zinc blende Si<sub>0.5</sub>Ge<sub>0.5</sub> ((001)-plane biaxial strain: +1.5%, cell clamped out of plane) was studied in PBE0@PBE, where its theoretical direct band gap equals 2.747 eV.
Within HSE06@PBE, PbSnP2 [R3m] is found to have a theoretical direct band gap of 1.223 eV.
Within PBEsol, monoclinic Nb<sub>2</sub>TaAsO<sub>10</sub> [Pm, No. 6] is found to have a theoretical direct band gap of 0.710 eV.
Within GW (G0W0 from PBE), orthorhombic HfGeO<sub>4</sub> [Cmmm, No. 65] is found to have a theoretical direct band gap of 3.026 eV.
rhombohedral Sb<sub>2</sub>Se<sub>2</sub>Te [R-3m, No. 166] (biaxial ε<sub>∥</sub> = +1%, (0001) plane) was studied in GW (G0W0 from PBE), where its theoretical direct band gap equals 0.288 eV.
Within B3LYP, α-quartz SiO2 [P3221] is found to have a theoretical direct band gap of 8.081 eV. In experiments on SiO2 (P42/mnm), the optical gap is 8.75 eV (single crystal, 290 K, optical absorption threshold).
Within LDA, BaSrZr2O6 [P4/mmm] is found to have a theoretical direct band gap of 3.165 eV.
Within AM05, orthorhombic Al<sub>2</sub>YLuO<sub>6</sub> [Imm2, No. 44] is found to have a theoretical direct band gap of 4.499 eV.
Within HSE06+D3(BJ), CuBiTe2 [Pnma] is found to have a theoretical direct band gap of 1.121 eV.
Within HSE06, tetragonal ordered InP<sub>0.5</sub>As<sub>0.5</sub> [P-4m2, No. 115] (+4.5% shear, axes [001] and [100]) (remark: doubtful: the step to a band edge, which was taken from another method's bands, may not hold here) is found to have a theoretical direct band gap of 0.496 eV.
A nanosheet of SnSSe was studied in PBEsol, where its theoretical direct band gap equals 1.305 eV.
Within HSE06, Sr2HfZrO6 [P4/mmm] is found to have a theoretical direct band gap of 5.330 eV.
Within PBEsol, Al2O3 [R-3] (-4.5% biaxial strain in the (0001) plane) is found to have a theoretical direct band gap of 6.283 eV. Experiment gives unstrained Al2O3 (α (corundum), R-3c) a band gap of 9.0 eV (approximate value).
Within PBE, monoclinic HgP<sub>2</sub> [P2<sub>1</sub>/c, No. 14] (with the lattice vectors of ZnP<sub>2</sub>) is found to have a theoretical direct band gap of 0.685 eV.
rhombohedral Al<sub>2</sub>LuLaO<sub>6</sub> [R32, No. 155] (biaxial ε<sub>∥</sub> = +2.4%, (0001) plane) was studied in HSE06@PBE (remark: doubtful: the result may have an error that comes from the set-up or the analysis), where its theoretical direct band gap equals 6.776 eV.
Within HSE06, monoclinic VAg<sub>3</sub>O<sub>4</sub> is found to have a theoretical direct band gap of 2.462 eV.
Within HSE06, a sheet of GaCl3 (on the lattice of ScCl3) is found to have a theoretical direct band gap of 5.195 eV.
Mg2Cd4S3Se3 [P3m1] (at 8 GPa) was studied in LDA, where its theoretical direct band gap equals 1.011 eV.
monoclinic ScLuSi<sub>2</sub>O<sub>7</sub> [C2, No. 5] (+1.8% shear, axes [010] and [001]) was studied in HSEsol, where its theoretical direct band gap equals 6.624 eV.
orthorhombic BiSbO<sub>4</sub> [Cmmm, No. 65] (biaxial ε<sub>∥</sub> = -1.6%, (001) plane) was studied in HSE06@PBE, where its theoretical direct band gap equals 2.825 eV.
wurtzite GaP was studied in GW (G0W0 from PBE), where its theoretical direct band gap equals 2.152 eV. In experiments on GaP (P63mc), the band gap is 2.19 eV (nanostructure, film, 10 K, photoluminescence excitation).
In2AlN3 [Cmc21] was studied in GLLB-SC, where its theoretical direct band gap equals 1.356 eV.
Within HSEsol, orthorhombic GeHf<sub>2</sub>O<sub>6</sub> [C222, No. 21] is found to have a theoretical direct band gap of 5.979 eV.
trigonal Pb<sub>3</sub>S<sub>2</sub>Se [P-3m1, No. 164] was studied in PBE, where its theoretical direct band gap equals 0.184 eV.